DFT results

compound & space group & system & functional & remark & highest phonon wavenumber at q = 0 (without LO–TO splitting) [cm-1] & expt. \\
\hline
AlIn3SbAs3 & Pm & - & DFT-PBEsol & without LO-TO splitting & 322 & - \\
LaIn2Al & P4/mmm & - & optB88-vdW & without LO-TO splitting & 188 & - \\
Ag$_2$LiO$_6$Pd$_3$ & P2/m, monoclinic & - & SevenNet-0 (machine-learned potential) & without LO-TO splitting & 502 & - \\
AsGa$_2$In$_2$Sb$_3$ & Pmm2, orthorhombic & under biaxial strain of -1% in the (100) plane & DFT-r2SCAN & without LO-TO splitting & 226 & - \\
K2Li2ZrSe4 & C2/m & - & DFT-PBEsol & without LO-TO splitting & 421 & - \\
CdI$_6$Mg$_2$ & C2/m, monoclinic & - & vdW-DF-C09 & without LO-TO splitting & 251 & - \\
KNbO3 & Amm2 & +0.8% biaxial strain in the (010) plane & r2SCAN+D3(BJ)-ATM & without LO-TO splitting & 602 & unstrained KNbO3 (orthorhombic perovskite, Amm2): highest zone-centre phonon = 601 cm⁻¹ (ceramic, Raman) \\
Al$_4$N$_3$P & Cm, monoclinic & sheared by +0.75% between the [010] and [100] axes & DFT-HSE06 & without LO-TO splitting & 666 & - \\
Sc4InSnC2 & P-6m2 & - & DFT-PBEsol & without LO-TO splitting & 544 & - \\
OsPt$_2$V & P4/mmm, tetragonal & - & DFT-r2SCAN & without LO-TO splitting & 208 & - \\
fluorite-type Al$_2$Pt & Fm-3m, cubic & uniaxial [001] strain of -1.2% & PET-OMAD-S (machine-learned potential) & without LO-TO splitting & 306 & - \\
AlGa$_2$Ta & I-4m2, tetragonal & - & DFT-HSE06 & without LO-TO splitting & 298 & - \\